Computed values

Within DFT-LDA, Mn1 Zn3 (P4/mmm, no. 123) (under biaxial strain of +0.8% in the (001) plane) is found to have a cell volume per atom of 12.7 Å3/atom. When unstrained Mn1 Zn3 (Pm-3m) is measured, the volume is 14.38 Å³/atom (diffraction).
ScGaN2 (P-4m2) was studied in PET-MAD-S 1.6 (machine-learned potential), where its cell volume per atom equals 12.9 Å3/atom.